Simulation summary

formula & space group & case & theory & remark & result & lab value \\
\hline
CrNiF$_6$ & R-3 & -3% (0001) biaxial strain & HSE & - & unit-cell parameter a 4.920 Å; unit cell dimension c 13.43 Å; theoretical density 3.977 g cm⁻³; ⟨d$_{NN}$⟩ 1.839 Å; minimum distance from F to its nearest neighbors 1.816 Å; longest F bond length in the first coordination shell 2.001 Å & - \\
Cd$_3$ZnS$_2$Te$_2$ & Pm & - & GGA-PBEsol & - & atomic volume 28 Å^3/atom & - \\
In4SeS & R-3m & at 2 GPa & r²SCAN+SOC & - & electronic density of states near the Fermi level (within about 0.4 eV) 0.321 states/eV per atom & - \\
Cs2CrClBr5 & I4mm & +1.2% biaxial strain in the (001) plane & r²SCAN & - & out-of-plane strain ε$_⊥$ for the (001) orientation -1.482 % & - \\
Zn2Si2P3Bi & C2 & - & r²SCAN+D3(BJ)+SOC & - & calculated VBM–CBM gap 0.9 eV & - \\
β-Ga2Se3 & Cc & +1% uniaxial strain along [010] & SevenNet-0 (machine-learned potential) & - & atomic volume 26 Å^3/atom & unstrained Ga2Se3 (Cc): volume 24.56 Å³/atom (diffraction) \\
Ta$_2$Mo$_5$ & C2/m & - & GGA-PBEsol & without LO-TO splitting & highest-frequency Γ mode without LO–TO splitting 263 cm⁻¹ & - \\
Sn$_3$Si$_2$GeN$_8$ & Cm & - & vdW-DF-cx & - & electron effective mass 0.24 m₀ & - \\
CsSrCO$_3$F & P-6m2 & -2% (11-20) biaxial strain & GGA-PBEsol & - & electron effective mass 0.51 m₀ & - \\
Nb$_3$Pd$_4$Si$_4$ & Immm & - & PET-OMat-S (machine-learned potential) & - & atomic volume 16 Å^3/atom & - \\
Pd$_8$Mn & I4/mmm & opposite spins on successive (110) layers & HSE & - & net magnetization 0.0 Bohr magnetons per atom & - \\
YSO & Cm & - & GGA-PBEsol & - & ΔH$_f$ -2.3 eV/atom & - \\
Co$_2$Pt & Cm & - & GGA-PBEsol & - & 589 nm reflectivity 70.08 %; real part of the complex refractive index at 589 nm 2.584; real part of the complex refractive index at 193 nm 1.185 & - \\
Au$_3$Cu & P6$_3$/mmc & - & WC & - & ΔH$_f$ 0.0 eV/atom & Au3Cu (phase not stated): formation enthalpy -16.1 kJ/mol (298 K) \\
NbSnPtTe$_6$ & R3 & - & optB88-vdW & - & calculated VBM–CBM gap 0.0 eV & - \\
BaTa$_2$Sb$_2$O$_{11}$ & Cm & - & ωB97X & - & calculated lowest direct band-gap energy E$_{dir}$ 9.364 eV & - \\
Co2Se3 & R-3 & - & r²SCAN & doubtful: it includes the strain energy of another functional's geometry & ΔH$_f$ -0.3 eV/atom & - \\
Pt$_5$SnSb & P4/mmm & - & GGA-PBEsol & - & calculated VBM–CBM gap 0.0 eV & - \\
Hf$_4$TiS$_5$Se$_5$ & P3m1 & +1% (0001) biaxial strain & r²SCANh & - & calculated lowest direct band-gap energy E$_{dir}$ 0.854 eV & - \\
Pt$_2$CoAl$_3$ & P4/mmm & - & LDA & doubtful: it includes the strain energy of another functional's geometry & ΔH$_f$ -0.8 eV/atom & - \\
Rb$_2$MoOCl$_5$ & I4mm & in the Cs$_2$MoOCl$_5$ lattice & HSE & - & net magnetization 0.1 Bohr magnetons per atom & - \\
Ba$_2$AuNiSb$_2$ & P-6m2 & - & r²SCAN & - & electronic density of states near the Fermi level (within about 0.2 eV) 0.637 states/eV per atom; Voigt–Reuss–Hill shear modulus 27.08 GPa; aggregate Young's modulus Y (VRH) 69.45 GPa; elastic tensor component C$_{11}$ 104.4 GPa; elastic tensor component C$_{12}$ 52.31 GPa; elastic tensor component C$_{13}$ 26.90 GPa & - \\
CSi4 & I41/amd & - & HSE & - & incompressibility 126 GPa & - \\
Ca$_2$Ir$_3$As$_4$ & P4mm & - & rev-vdW-DF2 & doubtful & electronic density of states near the Fermi level (within about 0.2 eV) 0.403 states/eV per atom & - \\